DFT results

Formula & Space group & System & Method & Remark & Result & experiment \\
\hline
rutile GeO2 & P42/mnm & - & DFT-PBEsol & - & mean atomic volume 9.4 Å³ per atom & volume = 9.23 Å³/atom (diffraction) \\
r-BN & - & freestanding sheet, 1L nanosheet & rVV10 & - & cleaving energy 0.40 J/m² & - \\
In4AlAs5 & Cm, monoclinic & - & DFT-PBE & - & unit-cell parameter a 7.470 Å; unit cell dimension b 4.313 Å; c 17.78 Å & - \\
In2GaSb3 & I-4m2 & (100) surface, 9.0 Å film & PBEsol+D3(BJ) & - & EA 4.05 eV & - \\
Pb3Se2Te(010) slab & P21/m, monoclinic & 6.6 Å thick & DFT-PBEsol & - & calculated Eg 0.48 eV & - \\
rock-salt BaTe & Fm-3m & (110) surface, 9.8 Å film & DFT-HSE06 & - & calculated Eg 2.29 eV & - \\
chalcopyrite CuGaSe2(110) slab & - & 7.9 Å thick & PBE+D3(BJ) & doubtful: it includes the strain energy of another functional's geometry & surface energy per unit area 0.58 J/m² & - \\
Si2CGe & Pmn21, orthorhombic & - & DFT-PBEsol & - & average DOS within approximately ±0.2 eV of the Fermi level 0.171 states/eV per atom & - \\
alpha-Fe(111) slab & - & 4.0 Å thick & AM05 & - & total magnetic moment per atom 2.63 μB/atom & - \\
TaSbO5 & Amm2, orthorhombic & neutral O monovacancy (next to 2 Sb), vs. pure elements, 28 atoms/cell & MACE-MPA-0+D3(BJ) (machine-learned potential) & - & ΔEf 2.41 eV & - \\
GaB3As4 & P-43m & - & DFT-PBEsol & - & enthalpy of formation 0.08 eV/atom & - \\
gamma-TaNO(100) slab & - & 18.7 Å thick & SevenNet-l3i5 (machine-learned potential) & - & surface energy per unit area 0.95 J/m² & - \\